{"formula": "PtAu4", "sg": "I4/m", "case": "start: PBEsol", "xc": "G0W0@PBEsol", "inelastic lifetime τ of 2 eV electrons from PBEsol-based G0W0 [fs]": 11.6, "hot-electron inelastic scattering length at 2 eV by G0W0 starting from PBEsol [nm]": 15.5, "quasihole lifetime at 2 eV from one-shot GW on top of PBEsol [fs]": 5.3, "hole IMFP at 2 eV from PBEsol-based G0W0 [nm]": 1.3, "hot-electron inelastic scattering length at 5 eV by G0W0 starting from PBEsol [nm]": 3.8}
{"formula": "Cs2CdSnTe4", "sg": "I-42m", "case": "temperature: 300", "xc": "HSE06", "lattice thermal conductivity along the most conductive direction at room temperature from the Boltzmann transport equation with HSE06 [W/m-K]": 1.09, "isotopically pure mean κL at room temperature (HSE06, BTE) [W/m-K]": 0.61, "relative weight of the four-phonon channel in the scattering of phonons that carry heat, from HSE06-based Boltzmann transport at room temperature [%]": 15.1, "thermal-conductivity-weighted median phonon mean free path at room temperature from HSE06 BTE calculations [nm]": 8.2, "κL along a at room temperature (HSE06, BTE) [W/m-K]": 0.36, "HSE06-BTE κl ∥ b at room temperature [W/m-K]": 0.36}
{"formula": "Mg2Ga4Al", "sg": "I4/mmm", "case": "(301) surface", "xc": "r²SCAN", "remark": "perhaps lowered by a distortion", "surface energy σ [J m⁻²]": 0.8}
{"formula": "PbSnS2", "sg": "Pmc21", "xc": "r2SCAN+rVV10", "effective mass of electrons [m₀]": 0.24}
{"formula": "MnAl4As2P2Se", "sg": "Imm2", "case": "wavelength: 248", "xc": "HSE06 with independent particles, at long wavelengths", "long-wavelength refractive index (HSE06-IPA)": 2.65, "long-wavelength birefringence in the independent-particle approximation with HSE06 bands": 0.011}
{"formula": "Ru2B", "sg": "P42/mnm", "xc": "HSE06", "magnetization M [Bohr magnetons per atom]": 1.0}
{"formula": "Cr3Rh2O12", "sg": "R-3", "xc": "r2SCAN+U with independent particles and r2SCAN+U's gap", "polarization anisotropy of the absorption onset [eV]": 0.02, "high-frequency dielectric constant ε∞ in the independent-particle approximation": 9.35, "optical absorption coefficient α at 589 nm [per μm]": 33.77, "photovoltaic efficiency limit for an absorber thickness of 30 nm [%]": 21.3}
{"formula": "MnFe6Co2", "sg": "C2/m", "xc": "phonons alone in PBEsol, with the spins held in order, at 300 K", "phonon-limited electron MFP at room temperature [nm]": 5.9, "phonon contribution to the electrical resistivity at room temperature [micro-ohm cm]": 16.97}
{"formula": "ZnN4H8Cl2", "sg": "C2/m", "xc": "HSE06", "calculated VBM–CBM gap [eV]": 6.4}
{"formula": "vaterite-type yttrium borate(010) surface", "sg": "C2/c", "xc": "r²SCAN", "valence band maximum below the vacuum level [eV]": 6.4}
{"formula": "alpha-beryllium chloride", "sg": "Ibam", "xc": "HSE06+D3", "average volume per atom [Å³ per atom]": 22, "experimental value": "volume = 22.58 Å³/atom (diffraction)"}
{"formula": "LiNi3", "sg": "Pm-3m", "xc": "r2SCAN, quasi-harmonic to first order", "αV/3 at room temperature (r2SCAN) [10⁻⁶/K]": 14.4, "average linear thermal expansion coefficient from 300 to 1000 K calculated with r2SCAN [10⁻⁶/K]": 15.8, "average Grüneisen parameter at room temperature (r2SCAN)": 1.76, "(∂P/∂T)_V at room temperature (r2SCAN) [MPa/K]": 6.11}
{"formula": "Li2HgSiSe4", "sg": "Pmn21", "xc": "r2SCAN+rVV10", "E_form [eV/atom]": -0.8}
{"formula": "Bi3S4", "sg": "R-3m", "xc": "r²SCAN", "E_form [eV/atom]": -0.3}
{"formula": "Te3S", "sg": "P3121", "xc": "r2SCAN+rVV10", "density ρ [g/cc]": 5.48, "formation energy ΔEcp relative to the most competing phases [meV/atom]": 24, "cohesive energy per atom [eV/atom]": 2.62}
{"formula": "In3GeO6", "sg": "Ia-3", "xc": "r2SCAN+rVV10", "minimum plasma frequency over polarization directions [eV]": 3.16, "second-largest principal plasma energy ħω_p as a fraction of the largest": 1, "solar-weighted absorptance of a planar surface [%]": 61, "visible light transmission (VLT) at 10 nm film thickness [%]": 95, "LSPR quality factor −ε′/ε″ (λ = 633 nm)": 0.00, "reflectivity at 633 nm [%]": 2}
{"formula": "GdFeNi2Cu2", "sg": "Cmmm", "xc": "r²SCAN", "shear modulus μ [GPa]": 59, "Young's modulus of elasticity [GPa]": 154}
{"formula": "SnW2O8", "sg": "P2/c", "xc": "Boltzmann equation in the hybrid HSE06", "fractional contribution of the wave-like channel to κph at room temperature (BTE, HSE06 force constants) [%]": 3.59, "HSE06 Boltzmann-transport lattice thermal conductivity anisotropy (highest/lowest direction) at room temperature": 1.39, "lowest directional lattice thermal conductivity at room temperature from the Boltzmann transport equation with HSE06 [W/m-K]": 7.66, "HSE06-BTE average phonon linewidth normalized by frequency at room temperature [%]": 1.40, "Tr(κph)/3 at room temperature at the HSE06 level [W/m-K]": 8.9}
{"formula": "Pb2PoTe", "sg": "R-3m", "case": "temperature: 300, bands: hse06, carriers: holes, doping: 19", "xc": "phonons at Γ and the response to a field (r2SCAN+rVV10)", "static dielectric constant εs (AMSET input)": 433.6, "effective PO phonon energy ħω_PO [meV]": 13}
{"formula": "LiZr2Rh2CuSn2", "sg": "R3m", "case": "temperature: 600, bands: hse06, carriers: holes, doping: 19", "xc": "phonons at Γ and the response to a field (r2SCAN+rVV10)", "static dielectric constant εs (AMSET input)": 37.7, "effective PO phonon energy ħω_PO [meV]": 21}
{"formula": "Gd2Y2HO4TeF", "sg": "I-4m2", "case": "gap: HSE06, wavelength: 193, period: 100, width: 30, height: 150", "xc": "r2SCAN with the gap of HSE06, with independent particles", "index of refraction of the film at 193 nm": 2.23, "k (film, λ = 193 nm)": 1.36}
{"formula": "MgAs2Te2Se2", "sg": "R-3m", "xc": "AMSET without the carriers' screening of phonons (r2SCAN's bands fitted to HSE06's, with spin-orbit coupling)", "electron mobility at room temperature (AMSET) [cm²/(V s)]": 260, "(S²σ)_max (n-type, T = 300 K, AMSET) [μW/(cm K²)]": 3.4, "Seebeck coefficient calculated with AMSET at room temperature and an electron concentration of 10¹⁹ cm⁻³ [μV K⁻¹]": -107, "zT_max (n-type, 300 K, assumed κ_lat)": 0.10, "AMSET electron mobility along the second-best axis at room temperature [cm²/(V s)]": 389, "Fröhlich scattering rate for electrons in the pristine material at room temperature [per ps]": 29.3}
{"formula": "wurtzite BeS", "sg": "P63mc", "case": "temperature: 300, grain: 20", "xc": "HSE06", "HSE06 lattice thermal conductivity κ_lat in the c direction at room temperature from the phonon Boltzmann equation [W/m-K]": 128.73}
{"formula": "Ga3P4H3", "sg": "Cmc21", "xc": "HSEsol", "calculated VBM–CBM gap [eV]": 2.4}